Calculated properties

Compound; Method; a-axis length [angstrom]; Lattice parameter b [angstrom]; c lattice constant [angstrom]; expt.
orthorhombic LiGaSe2; PBE+D3; 6.843; 8.162; 6.546; a = 6.832, b = 8.237, c = 6.535 Å (diffraction, on the paper's own axes)